compound & symmetry & theory & V/N [Å3/atom] & expt. \\
\hline
Ga2Sc & Fd-3m, no. 227 & r²SCAN & 17 & Ga2Sc (Imma): volume = 18.06 Å³/atom (diffraction) \\
cubic antiperovskite Ca3NSb & - & WC & 22 & volume = 22.87 Å³/atom (diffraction) \\
Sr2NbTiO6 & P4/mmm & MACE-MPA-0 (machine-learned potential) & 13 & - \\
CdS4SeZn4 & Cm, no. 8 & PET-MAD-S 1.6 (machine-learned potential) & 21 & - \\